According to PBE, InNi₃Sn (Pnma, no. 62) has a formation energy from the elements of -0.2 eV atom⁻¹.

Experimentally, BiSe (P-3m1) has a formation enthalpy of -48.1 kJ/mol, or -0.249 eV/atom (298.15 K, direct synthesis calorimetry). According to PET-OMAD-S (machine-learned potential), BiSe (P6₃/mmc, no. 194) (remark: doubtful: it includes the strain energy of another functional's geometry) has a formation energy from the elements of -0.2 eV atom⁻¹.

According to PBEsol, N₆Ti₂W₃Zr (P3m1, no. 156) has a formation energy from the elements of -1.0 eV atom⁻¹.

At the LDA level, HgO₆Zn₅ (P3m1, no. 156) (remark: doubtful: it includes the strain energy of another functional's geometry) shows a formation energy from the elements of -1.6 eV atom⁻¹.

Experimentally, PdSn4 (Ccce) has a formation enthalpy of -135 kJ/mol. At the PBE level, PdSn₄ (Ccce, no. 68) shows a formation energy from the elements of -0.2 eV atom⁻¹.

At the LAK level, Pb3ZrTi2O9 (Cm) (remark: doubtful: it includes the strain energy of another functional's geometry) shows a formation energy from the elements of -2.7 eV atom⁻¹.

According to vdW-DF-cx, KLaO₆Ti₂ (Pmm2, no. 25) (remark: doubtful: it includes the strain energy of another functional's geometry) has a formation energy from the elements of -3.5 eV atom⁻¹.

According to PET-MAD-S 1.6 (machine-learned potential), Ag₂GeMgS₄ (I4̄, no. 82) has a formation energy from the elements of -0.7 eV atom⁻¹.

At the PET-OMat-S (machine-learned potential) level, AsBa₂S₆Ta (R3̄, no. 148) shows a formation energy from the elements of -1.2 eV atom⁻¹.

According to PBE, Cr₂Ru₃Si (P6₃/mmc, no. 194) has a formation energy from the elements of 0.1 eV atom⁻¹.

In experiments on InP (F-43m), the formation enthalpy is -88.7 kJ/mol (298 K). According to PET-MAD-S 1.6 (machine-learned potential), zinc-blende InP (F4̄3m, no. 216) has a formation energy from the elements of -0.4 eV atom⁻¹.

At the r2SCAN level, MoN₆Ta₅ (Pmm2, no. 25) shows a formation energy from the elements of -1.2 eV atom⁻¹.

At the PET-MAD-S 1.6 (machine-learned potential) level, Pb2SnSe2Te (I4mm) shows a formation energy from the elements of -0.5 eV atom⁻¹.

Experiment gives Co2SnTi (Fm-3m) a formation enthalpy of -154 kJ/mol, or -0.398 eV/atom (powder, 298 K, high-temperature direct synthesis calorimetry). According to PBEsol, full-Heusler Co₂SnTi has a formation energy from the elements of -0.4 eV atom⁻¹.

According to PBE, defect chalcopyrite Ga₂HgS₄ has a formation energy from the elements of -0.6 eV atom⁻¹.

According to LDA, HgLiP (F4̄3m, no. 216) has a formation energy from the elements of -0.4 eV atom⁻¹.

At the PBEsol level, Al₂LaO₆Sc (P4/mmm, no. 123) (remark: doubtful: it includes the strain energy of another functional's geometry) shows a formation energy from the elements of -3.2 eV atom⁻¹.

According to AM05, AlLa₂LuO₆ (P6̄m2, no. 187) (remark: doubtful: it includes the strain energy of another functional's geometry) has a formation energy from the elements of -3.4 eV atom⁻¹.

At the LDA level, F₁₂MnNa₄Si (R3̄m, no. 166) (remark: doubtful: it includes the strain energy of another functional's geometry) shows a formation energy from the elements of -3.0 eV atom⁻¹.

At the PBE level, KLaRu2Se6 (P4/mmm) shows a formation energy from the elements of -0.6 eV atom⁻¹.

According to PBEsol, ordered Ta₀.₇₅Nb₀.₂₅C (I4/mmm, no. 139) has a formation energy from the elements of -0.7 eV atom⁻¹.

According to PBE, Cr₃Ga₂Nb₃ (Pmm2, no. 25) has a formation energy from the elements of 0.0 eV atom⁻¹.

At the LDA level, C₂GePb₂Sn (P3m1, no. 156) shows a formation energy from the elements of 1.0 eV atom⁻¹.

At the PBEsol level, Co3Fe (C2/m) shows a formation energy from the elements of 0.0 eV atom⁻¹.

According to PBE+U, CrNaO₅V (Pmn2₁, no. 31) has a formation energy from the elements of -2.1 eV atom⁻¹.

According to PBE, HfMoO4 (P21) has a formation energy from the elements of -2.6 eV atom⁻¹.

At the SCAN level, BiMn₂O₆Sb (Cm, no. 8) (remark: doubtful: it includes the strain energy of another functional's geometry) shows a formation energy from the elements of -1.7 eV atom⁻¹.

At the vdW-DF-C09 level, Al₃Nb₂Ti₃ (P6₃/mcm, no. 193) (remark: doubtful: it includes the strain energy of another functional's geometry) shows a formation energy from the elements of -0.2 eV atom⁻¹.

According to MACE-MPA-0 (machine-learned potential), HfO₆RuSn₂ (Fm3̄m, no. 225) has a formation energy from the elements of -1.8 eV atom⁻¹.

At the revPBE level, O₅TiW (I4mm, no. 107) shows a formation energy from the elements of -2.3 eV atom⁻¹.

At the RPBE level, F₂HfTe (P4/mmm, no. 123) shows a formation energy from the elements of -2.4 eV atom⁻¹.

According to optB86b-vdW, SSeW (P6̄m2, no. 187) (remark: doubtful: it includes the strain energy of another functional's geometry) has a formation energy from the elements of -0.8 eV atom⁻¹.